First-principles data

fluorite-type H2Lu, biaxially strained by +1% in the (111) plane, cell otherwise fixed; PBE (remark: without LO-TO splitting); top zone-centre optical mode 1161 1/cm; vs experiment: unstrained H2Lu (Fm-3m): highest zone-centre phonon = 1200 cm⁻¹ (powder, Raman spectroscopy)
B2 ScCd (space group Pm-3m); WC; theoretical bandgap 0.00 eV
wurtzite GaN, (0001) biaxial strain, ε = +3.6%; Stillinger-Weber (force field); volume per atom 12.0 Å^3/atom; vs experiment: unstrained GaN (P63mc): volume = 11.52 Å³/atom (diffraction)
TiGeO4 (space group Cmmm), +1% biaxial strain in the (100) plane; GW (G0W0 from PBEsol); theoretical bandgap 2.71 eV
GeO7SiY2 (space group Cm), [001] axis strained uniaxially by -1%; PBE; strain-induced change in total energy 0.520 meV/atom; tension-positive uniaxial stress -1.071 GPa
Mg3MnZn2O6 (space group P3m1), P3m1 order with 12% unlike pairs; rigid-ion Morse (force field); volume per atom 12.2 Å^3/atom
InGaSeTe (space group P-6m2); PET-OMat-S+D3(BJ) (machine-learned potential); bulk elastic modulus 28 GPa
TiTaCo6 (space group P4/mmm), -1.5% uniaxial strain along [100]; SevenNet-0 (machine-learned potential); volume per atom 11.8 Å^3/atom
CF5Y3 (space group P-62m), pressure: 2 GPa; HSE06@PBE; theoretical Eg^dir 2.180 eV
B2 BrCs, (110) biaxial strain, ε = +2.4%; PET-OMAD-S (machine-learned potential); lowest optical phonon frequency at Γ (imaginary shown as negative) 51.29 1/cm
GeSi3 (space group P-4m2), (001) biaxial strain, ε = -1.5%; PBE; lowest optical phonon frequency at Γ (imaginary shown as negative) 121.4 1/cm
LaLi4Rb (space group P6/mmm); LDA; lowest optical phonon frequency at Γ (imaginary shown as negative) 41.43 1/cm